At the HSE06, of the electrons alone, at long wavelengths level, CaO2 (calcium peroxide) (space group #139) shows a n_max − n_min of 0.037 and a RI of 1.721. In the lab, it shows a refractive index of 1.895 (tetragonal, at 589 nm). At the r²SCAN level, strontium cadmium oxide (SrCd2O3) (space group #160) shows a calculated EP at the smallest direct gap of 2.31 eV and a calculated absorption onset offset E_onset − Eg of 0.03 eV. At the r²SCAN level, CsSbO3 (space group #148) shows a magnetic moment per atom of 0.0 μB per atom. According to a learned potential, quasi-harmonic to first order, on a structure that the potential relaxed and DFT didn't, NdNi4As3 (space group P4/mmm) has a mean linear thermal expansivity at 300 K calculated with a machine-learned force field (MLFF) of 14.2 ppm/K, a linear thermal expansivity α averaged over 300–1000 K with a machine-learned force field of 14.8 ppm/K, a Grüneisen parameter γ at 300 K (MLIP) of 2.19, a (∂P/∂T)_V at 300 K from a machine-learned interatomic potential of 5.63 MPa/K, a lattice thermal expansion coefficient (1/a)(da/dT) at 300 K with an ML potential of 16.5 ppm/K and a linear thermal expansivity parallel to b at T = 300 K (machine-learned force field) of 16.5 ppm/K. According to r²SCAN, LaThPd2P2 (space group P-3m1) has an atomic volume of 21 A^3/atom. According to HSE, Zn2NCl (space group I-42d) has a calculated Eg (direct) of 3.19 eV. Experiment gives Zn2NCl (Pna21) a band gap of 3.21 eV. According to r²SCAN, lithium platinum silicide (Li2PtSi) (space group #216) has a D_calc of 7.78 g/cm3, a cohesive energy of 4.08 eV/atom and an electronic density of states at the Fermi level N(EF) of 0.32 per eV per atom. At the the learned potential PET-MAD, at its own relaxed structure and not DFT's level, LiBS4 (space group #15) shows a V0 (MLIP-relaxed structure) of 20.17 A^3/atom, a ML-potential energy of formation for structures optimised with the same potential of -0.530 eV/atom and a ΔE_MLIP vs. competing phases (all phases MLIP-relaxed) of 95 meV atom⁻¹.